Calculated properties

CH₂O₂ in Pna2₁ | DD-r2SCANH | calculated Eg 10.42 eV
O9 Si2 V2 in Pmn2₁ | r2SCAN meta-GGA | calculated Eg 3.80 eV
Ag2 Al1 Sc1 in Fm-3m | r2SCAN+rVV10 | calculated Eg 0.00 eV
Br1 Cl3 Pb1 in I4mm | HSE06 hybrid DFT | calculated Eg 0.96 eV
Bi1 Li1 Sr1 in Pnma | HSE06+D3 | calculated Eg 0.93 eV
Ag1 Ba1 Bi1 in P4/nmm | r2SCAN meta-GGA | calculated Eg 0.00 eV
Al1 K3 O4 Zn1 in I222 | DD-r2SCANH with spin-orbit coupling | calculated Eg 6.05 eV
Na₃CH₂Cl₃ in Cmme | r2SCAN meta-GGA | calculated Eg 5.96 eV
Lu1 O8 P2 Sc1 in I-4m2 | r2SCAN meta-GGA | calculated Eg 4.93 eV
Ac1 B1 Ni4 in P6/mmm | r2SCAN meta-GGA | calculated Eg 0.00 eV
Cs1 O3 Pa1 in Fd-3m | HSE06 hybrid DFT | calculated Eg 4.23 eV
2H-CdI2 in P-3m1 | HSE06 hybrid DFT | calculated Eg 3.25 eV; vs measured: band gap 3.48 eV (an indirect gap, at 77 K, by optical absorption, on a single crystal)
LiAlO2 in R-3m | an optimally tuned hybrid | calculated Eg 9.94 eV
Hf2 Mg2 Pd1 in I4/mmm | DFT (PBEsol) | calculated Eg 0.00 eV
Ba1 Cu2 Te2 in Pnma | HSE06 hybrid DFT | calculated Eg 1.29 eV
TaCoGe in F-43m | HSE06 hybrid DFT | calculated Eg 1.77 eV
Ba1 H1 N1 in Pnma | HSE06 hybrid DFT | calculated Eg 2.48 eV
LaIrSb in Pnma | r2SCAN meta-GGA | calculated Eg 0.00 eV
HfNF in P21/m | HSE06 hybrid DFT | calculated Eg 3.37 eV
Mg1 Pd2 Tl1 in Fm-3m | r2SCAN+rVV10 | calculated Eg 0.00 eV
As2 Cs3 O6 Y1 in P-3m1 | HSE06 hybrid DFT | calculated Eg 4.25 eV
Li2 O5 Os1 in I4mm | r2SCAN+rVV10 | calculated Eg 1.35 eV
LiCl·H₂O in P2/c | r2SCAN meta-GGA | calculated Eg 6.21 eV
UTiO5 in C2/c | HSE06 hybrid DFT | calculated Eg 3.54 eV